Task: estimate the HSE06 hybrid DFT result for Sn15CH64 (P1).
Answer: calculated band gap Eg 6.16 eV

Q: What does r2SCAN+D4 give for BiSb2Se2 (C2/m)?
A: The V/N is 30.0 Å3/atom.

Q: What does r2SCAN meta-GGA give for Ca2 Cu1 Ge1 (P21/m)?
A: The magnetic moment per atom is 0.00 μB per atom.

Task: estimate the r2SCAN meta-GGA result for LiSr4B3N6 (Im-3m).
Answer: magnetic moment per atom 0.00 μB per atom

Task: estimate the r2SCAN meta-GGA result for the (1 0 1) Ca1 Hf2 O6 Sr1 surface (Imm2).
Answer: surface energy 1.29 J/m2

Q: What does HSE06 hybrid DFT give for O6 Pm1 Sb1 Ti1 (P312) (remark: 4f levels left out)?
A: The calculated smallest direct gap is 4.88 eV and the calculated Eg (with SOC) is 4.67 eV.

Q: What does r2SCAN+rVV10 give for the (10-11) AlB2-type NbB2 surface (P6/mmm)?
A: The vacuum work function is 4.44 eV.
Experimentally, NbB2 (P6/mmm) has a work function of 3.65 eV (thermionic emission).

Q: What does the study of a defect (r2SCAN, against HSE06's band edges) give for a carbon dopant on a nitrogen site in Mg1 N2 Ti1 (R-3m)?
A: The defect formation energy E_f (EF at midgap, most favorable chemical potentials) is 1.62 eV.

Task: estimate the r2SCAN+rVV10 result for Zn2Ge2SbAs3 (C2).
Answer: bulk modulus B 67 GPa

Task: estimate the r2SCAN meta-GGA result for the (1 1 1) Mo1 Ni1 P3 W1 surface (C2/m) (non-spin-polarized).
Answer: surface energy 1.50 J/m2

Task: estimate the r2SCAN meta-GGA result for Hg1 Pd1 (P213).
Answer: V/N 18.1 Å3/atom
In the lab, Hg1 Pd1 (P4/mmm) shows a volume of 16.95 Å³/atom (diffraction).

Q: What does r2SCAN meta-GGA give for Ag1 Cd1 Sb1 (F-43m)?
A: The density ρ is 7.84 g/cc, the ΔE vs. competing phases is 67 meV/atom, the atomization energy per atom is 2.17 eV/atom and the total DOS at the Fermi energy is 0.29 per eV per atom.

Task: estimate the r2SCAN meta-GGA result for the (0 1 0) Na2 O6 Sn1 Te1 surface (P21/c).
Answer: surface energy 1.44 J/m2

Q: What does r2SCAN meta-GGA give for Ti8NbV15O56 (R3)?
A: The magnetic moment per atom is 0.00 μB per atom.

Task: estimate the r2SCAN meta-GGA result for the (1 2 1) O4 Si1 Sr2 surface (Pnma).
Answer: surface energy 1.05 J/m2

Q: What does r2SCAN meta-GGA give for Gd3 In1 N1 (Pm-3m)?
A: The bulk modulus B is 86 GPa.

Task: estimate the r2SCAN meta-GGA result for Ag1 Pd7 (Fm-3m).
Answer: max. atomic moment 0.30 μB, Js 0.19 T, modulus of the electron spin polarization P(EF) 36 % and ferromagnetic stabilization energy relative to the lowest competing magnetic order 5 meV per magnetic atom

Q: What does r2SCAN meta-GGA give for a neutral hafnium vacancy in Hf5 Rh1 Sb2 (I4/mcm) (Hf-rich)?
A: The formation energy is 1.04 eV.

Task: estimate the r2SCAN+rVV10 result for Na1 Pr1 Te2 (Fd-3m).
Answer: density ρ 5.22 g/cc and ΔE vs. competing phases -67 meV/atom

Q: What does HSE06 hybrid DFT give for Ni1 O6 Sr2 Te1 (P-1)?
A: The calculated band gap Eg is 3.98 eV.
Measurements on Ni1 O6 Sr2 Te1 (C2/m) find a band gap of 3.71 eV (powder, 298 K, diffuse reflectance).

Task: estimate the HSE06 (on a learned potential's structures, which DFT didn't relax again where its forces were small, with any size correction from that potential's own relaxations, and in HSE06's lattice) result for Li1 O6 Ta1 Te1 (R3) (ion: Li, by: vacancy, directions: 1).
Answer: Em(V_Li) along the lowest-barrier path (HSE06) 1.223 eV

Q: What does G0W0 with spin-orbit coupling give for K2 Te2 Zn1 (Ibam)?
A: The calculated band gap Eg is 3.38 eV.
When it is measured, the band gap is 3.0 eV (powder, optical).

Task: estimate the revTPSS result for IrSi64 (R-3m).
Answer: formation energy per atom 0.03 eV/atom

Q: What does r2SCAN meta-GGA give for the (2 1 3) B3 Cr5 surface (I4/mcm) (non-spin-polarized)?
A: The vacuum work function is 4.71 eV.
Experiment gives B3 Cr5 (I4/mcm) a work function of 2.74 eV (298 K).

Q: What does HSE06 hybrid DFT give for antifluorite Li2O?
A: The calculated band gap Eg is 6.67 eV.
When it is measured, the band gap is 8.0 eV (single crystal).

Task: estimate the r2SCAN+U result for O8 P2 Pb1 V1 (P212121).
Answer: max. atomic moment 0.74 μB, Js 0.00 T and ferromagnetic stabilization energy relative to the lowest competing magnetic order -1 meV per magnetic atom

Task: estimate the r2SCAN meta-GGA result for BeTe (F-43m).
Answer: V/N 22.6 Å3/atom

Q: What does r2SCAN meta-GGA give for the (011) surface of LiSr2Ga7 (C222) (remark: on (011), next to Li and Sr)?
A: The r2SCAN H2(g) dissociative chemisorption barrier is 0.401 eV, the activation barrier Ea for H2(ads) dissociation calculated with the r2SCAN functional is 0.49 eV and the H2 dissociation TS energy (r2SCAN) is 0.40 eV.

Q: What does r2SCAN meta-GGA give for Li18 O36 Ta17 Tc1 (P3m1)?
A: The formation energy per atom is -2.53 eV/atom.

Task: estimate the r2SCAN meta-GGA result for Hf1 Mn1 (Fd-3m).
Answer: calculated band gap Eg 0.00 eV

Q: What does r2SCAN meta-GGA give for TmRuSn2 (Cmcm)?
A: The formation energy per atom is -0.54 eV/atom.

Q: What does r2SCAN meta-GGA give for Ga9Sb8N (P1)?
A: The magnetic moment per atom is 0.00 μB per atom.